Simulation summary

CsMgF3 (Pm-3m), +1.6% biaxial strain in the (001) plane | PET-MAD-S 1.6 (machine-learned potential) | ΔE vs. the undeformed cell 2.586 meV atom⁻¹ | ⟨σ∥⟩ (tension positive) 1.686 GPa
BiSb3Te6 (R3m), (0001) biaxial strain, ε = -1% | PBE+D3(BJ) (remark: doubtful: the gap is so narrow that the bands may be crossed or inverted) | calculated bandgap energy 0.03 eV; vs measured: unstrained BiSb3Te6 (alloy, R-3m): band gap 0.17 eV (FTIR absorption edge)
ZrNbN2 (I41/amd) | PET-MAD-S 1.6 (machine-learned potential) | min. optical phonon freq. at Γ (imag. as negative) -146.8 cm⁻¹
BaSrZrSnO6 (F-43m), -1% biaxial strain in the (001) plane | DFT (LDA) | ΔE vs. the undeformed cell 3.433 meV atom⁻¹ | ⟨σ∥⟩ (tension positive) -3.939 GPa